Calculated properties

Experiment gives BiBO3 (P21/c) a volume of 13.07 Å³/atom (diffraction).
Task: estimate the HSE06 result for BiBO3 [P21/c, #14].
Answer: volume per atom 13.3 Å^3/atom

Q: What does r2SCAN give for LiTi2Al5 [I4/mmm, #139]?
A: The volume per atom is 15.4 Å^3/atom.